DFT results

| Formula | Space group | System | Method | Result | experimental value |
|---|---|---|---|---|---|
| iron gallium telluride | No. 194 | double counting: fixed, bands: r2scan, kelvin: 600, wavelength: 5000 | r²SCAN+DMFT at 600 K with no U on the anions and a fixed double counting, paramagnetic, from the conductivity under 0.5 eV | plasma energy of the conductivity under 0.5 eV by DMFT 2.83 eV | - |
| Hg2CsCl5(010) surface | No. 11 | - | r²SCAN+rVV10 | surface energy 0.17 J/m² | - |
| CuBSeS | Cc | - | at 0 K, r²SCAN | largest clamped Pockels coefficient r 1.01 pm/V; largest clamped n³r over the permittivity along the field 2.46 pm/V; clamped n³r in the best direction 23.3 pm/V | - |
| In2BeTe4 | No. 82 | - | HSE06 | calculated band gap 1.76 eV | - |
| Al3Mn2 | No. 139 | - | r2SCAN | net moment 0.00 μB per atom | - |
| AgPdMgLiSb2 | No. 25 | - | r²SCAN+rVV10 | net moment 0.00 μB per atom | - |
| ZrTm2O5 | No. 63 | - | r²SCAN0 | energy of formation -3.95 eV per atom | - |
| strontium dithionate | No. 166 | - | r2SCAN | electronic permittivity 2.70; lowest optical vibration at Γ -109 cm⁻¹; highest vibration at Γ, with the longitudinal shift 1332 cm⁻¹ | - |
| Pd2Co3O9 | No. 2 | gap: HSE06, wavelength: 365, period: 100, width: 30, height: 150 | r²SCAN with the gap of HSE06, with independent particles | film's refractive index n at 365 nm 3.09; film's extinction coefficient k at 365 nm 1.83 | - |
| TaBO4 | I41/amd | - | r²SCANh | volume 8.8 Å³ per atom | volume 8.82 Å³/atom (diffraction) |
| KTa2Co2BiSb2 | P3m1 | temperature: 300 | r2SCAN | lattice thermal conductivity in its best direction at 300 K by the Boltzmann equation in r2SCAN 5.88 W/(m K); mean lattice thermal conductivity with one isotope of each element at 300 K by the Boltzmann equation in r2SCAN 4.40 W/(m K); share of the heat-carrying phonons' scattering that is by four-phonon collisions at 300 K by the Boltzmann equation in r2SCAN 7.0 %; free path beyond which half of the heat is carried at 300 K by the Boltzmann equation in r2SCAN 25.5 nm; lattice thermal conductivity along a at 300 K by the Boltzmann equation in r2SCAN 5.88 W/(m K); lattice thermal conductivity along b at 300 K by the Boltzmann equation in r2SCAN 5.88 W/(m K) | - |
| Be2ZnS3 | No. 44 | - | HSE06 | volume 16.0 Å³ per atom | - |
| Nb6Si5 | No. 72 | - | r2SCAN | volume 15.7 Å³ per atom | - |
| Zn2SiS2 | Imm2 | - | HSE06 | calculated least direct gap 2.51 eV; density 3.68 g/cm³; energy above competing phases 129 meV/atom | - |
| SnNi2As | No. 59 | spin-orbit: if heavy | the Boltzmann equation for a metal (r²SCAN, scaled by Ziman's formula, with PBEsol's spin-orbit correction) | phonon-limited resistivity at 77 K by Ziman's formula in r2SCAN, with any correction for spin-orbit coupling 3.77 μΩ cm | - |
| InAuGeTe4 | No. 82 | - | r2SCAN | net moment 0.00 μB per atom | - |
| neodymium trihydroxide | No. 176 | - | r²SCAN+rVV10 | shear modulus 26 GPa; Young's modulus 70 GPa | - |
| Hg2TlCl5(001) surface | No. 11 | - | r²SCAN+rVV10 | surface energy 0.22 J/m² | - |
| cubic strontium difluoride | No. 225 | - | the Bethe-Salpeter equation for an X-ray absorption spectrum (on r²SCAN's bands) | cross-section at the first peak of the F K edge by the Bethe-Salpeter equation 2.06 Mb | - |
| ZnPtSc | No. 63 | - | r2SCAN | energy of formation -1.01 eV per atom | - |
| Al3Ga4Sr4Ge16 | No. 218 | - | r2SCAN | volume 22.6 Å³ per atom | - |
| Li8Sb(01-12) surface | No. 164 | - | r2SCAN | work function 2.84 eV | - |
| KTiAs | P4/nmm | - | r²SCAN+rVV10 | shear modulus 19 GPa; Young's modulus 48 GPa | - |
| CuNb3O8 | P-1 | temperature: 300 | r2SCAN | lattice thermal conductivity along c at 300 K by the Boltzmann equation in r2SCAN 1.72 W/(m K) | - |
| CsRb2VTe4 | Pnma | temperature: 300 | r²SCAN+rVV10 | lattice thermal conductivity in its best direction at 300 K by the Boltzmann equation in r2SCAN 0.28 W/(m K); mean lattice thermal conductivity with one isotope of each element at 300 K by the Boltzmann equation in r2SCAN 0.28 W/(m K); share of the heat-carrying phonons' scattering that is by four-phonon collisions at 300 K by the Boltzmann equation in r2SCAN 13.0 %; free path beyond which half of the heat is carried at 300 K by the Boltzmann equation in r2SCAN 10.6 nm; lattice thermal conductivity along a at 300 K by the Boltzmann equation in r2SCAN 0.27 W/(m K); lattice thermal conductivity along b at 300 K by the Boltzmann equation in r2SCAN 0.28 W/(m K) | - |
| YB2C2(001) surface | No. 140 | - | r2SCAN | work function 3.29 eV | - |
| PbNaP | No. 186 | - | rev-vdW-DF2 | volume 27.1 Å³ per atom | - |
| Pt5MgSi | No. 123 | - | r2SCAN | density 15.86 g/cm³; energy above competing phases 11 meV/atom; cohesive energy 5.66 eV/atom; states at Fermi level 0.60 per eV per atom | - |
| VMgSiO4 | No. 74 | - | r²SCAN+U | calculated band gap 3.01 eV | - |
| Rh2H3 | No. 167 | - | r2SCAN | energy of formation 0.07 eV per atom | - |
| TlInS2-II | R-3m | (0001) surface | PBEsol | surface energy 0.19 J/m² | - |
| SnSbSe | No. 156 | - | r²SCAN+rVV10 | net moment 0.00 μB per atom | - |